{"formula": "AlGaMgSe4", "sg": "I-4, tetragonal", "case": "pressure: 1 GPa", "xc": "DFT-r2SCAN", "hole mass (harmonic mean over directions) [m_e]": 0.691}
{"formula": "InGaS2", "case": "sheet", "xc": "HSE03", "calculated band gap [eV]": 2.88}
{"formula": "CrNiO4", "sg": "Cmcm, orthorhombic", "case": "[100] axis strained uniaxially by +1%", "xc": "CHGNet 0.3.0 (machine-learned potential)", "volume [Å³ per atom]": 12.1, "expt.": "unstrained CrNiO4 (Cmcm): volume = 11.57 Å³/atom (diffraction)"}
{"formula": "PbSi5C3Ge3", "sg": "P3m1", "case": "at 16 GPa", "xc": "rev-vdW-DF2", "volume [Å³ per atom]": 13.9}
{"formula": "TaAlO4", "sg": "Cmc21, orthorhombic", "case": "(001) biaxial strain, ε = +1.5%", "xc": "DFT-r2SCAN", "remark": "doubtful", "hole mass (harmonic mean over directions) [m_e]": 1.235}
{"formula": "Al2YLaO6", "sg": "I-42m, tetragonal", "case": "(001) biaxial strain, ε = +1.6%", "xc": "DFT-PBEsol", "mean electron effective mass [electron masses]": 0.65}
{"formula": "2H-WSSe", "sg": "P63mc, hexagonal", "xc": "GFN1-xTB (tight binding)", "volume [Å³ per atom]": 17.8}
{"formula": "cubic TiC", "xc": "WC", "density of states within about 0.2 eV of the Fermi level [states/eV per atom]": 0.152, "mean Fermi velocity [10⁵ m/s]": 5.619}
{"formula": "Co8NbTi3", "sg": "R3m, rhombohedral", "case": "(11-20) biaxial strain, ε = -3%", "xc": "DFT-PBEsol", "density of states within about 0.4 eV of the Fermi level [states/eV per atom]": 1.373, "energy relative to the unstrained cell [meV/atom]": 34.93, "mean in-plane stress, positive in tension [GPa]": -15.71}
{"formula": "InSc4YN6", "sg": "Cm, monoclinic", "xc": "DFT-r2SCAN", "shear modulus (Hill average) [GPa]": 134.7, "Young's modulus (Hill average) [GPa]": 328.9, "Poisson's ratio (Hill average)": 0.221, "longitudinal speed of sound in a polycrystal [km/s]": 8.408, "transverse speed of sound in a polycrystal [km/s]": 5.029}
{"formula": "La2Ni5Ga5", "sg": "Amm2", "xc": "DFT-PBE", "net magnetic moment [μB per atom]": 0.00}
{"formula": "B2NP", "sg": "P3m1, trigonal", "xc": "r2SCAN+D3(BJ)", "density of states within about 0.4 eV of the Fermi level [states/eV per atom]": 0.166}
{"formula": "zinc-blende AlP", "sg": "F-43m, cubic", "case": "+1.5% strain along [001], no Poisson relaxation", "xc": "DFT (LDA)", "mean distance to the nearest neighbour [Å]": 2.369, "shortest distance from Al to its first shell of neighbours [Å]": 2.369, "longest distance from Al to its first shell of neighbours [Å]": 2.369}
{"formula": "Sn2Co2RuMn", "sg": "P-3m1, trigonal", "case": "using the MnRuCo2Ge2 cell parameters", "xc": "DFT-PBE", "net magnetic moment [μB per atom]": 0.84}
{"formula": "SnPbO2", "sg": "Cmc21", "case": "+1.5% biaxial strain in the (001) plane", "xc": "vdW-DF-C09", "energy relative to the unstrained cell [meV/atom]": 2.833, "mean in-plane stress, positive in tension [GPa]": 1.658}
{"formula": "SnSi2CGe2", "sg": "Imm2, orthorhombic", "case": "(010) biaxial strain, ε = -1.2%", "xc": "DFT-PBE", "density of states within about 0.2 eV of the Fermi level [states/eV per atom]": 0.018, "energy relative to the unstrained cell [meV/atom]": 3.452, "mean in-plane stress, positive in tension [GPa]": -2.328}